DFT results

NbWMo (Cmme) (at 16 GPa) was studied in SCAN+rVV10 (remark: doubtful: it includes the strain energy of another functional's geometry), where its relative enthalpy ΔH vs. the C2/m polymorph equals 15.48 meV/atom. Within GGA-PBEsol, Cd3Dy (I4/mmm) (+1.2% uniaxial strain along [110]) is found to have a magnetic moment per atom of 0.00 μ_B/atom. Within GGA-PBEsol, Eu2Rh2Al8SiGe3 (I4mm) is found to have a unit cell dimension a of 5.900 angstrom, a unit-cell edge length c of 16.58 angstrom, a theoretical density of 5.589 g cm⁻³, a ⟨d_NN⟩ of 2.560 angstrom, a minimum first-shell coordination distance d_min of Si of 2.384 angstrom and a largest Si–ligand distance in the first coordination shell of 2.582 angstrom. Cu2CdSiSe2Te2 (Fmm2) (-2.25% biaxial strain in the (100) plane) was studied in GGA-PBEsol (remark: doubtful: the gap is so narrow that the bands may be crossed or inverted), where its computed min. direct gap equals 0.154 eV. Zr3Se2Te4 (P-3m1) (-1.5% biaxial strain in the (0001) plane) was studied in LDA, where its volume equals 26.2 Å3/atom. RbFeCl3 (Pm-3m) was studied in SCAN+rVV10, where its magnetic moment per atom equals 0.00 μ_B/atom. tetragonal yttrium orthoniobate was studied in B3PW91, where its computed band gap E_g equals 5.73 eV. In the lab, YNbO4 (C2/c) shows a band gap of 4.1 eV (powder, absorption edge and luminescence excitation). hexagonal diterbium trioxide was studied in GGA-PBEsol, where its DOS within ~0.2 eV of E_F equals 2.561 states/eV per atom, its spin polarisation in the vicinity of the Fermi level equals -100 % and its highest spin moment of any atom equals 5.813 μ_B.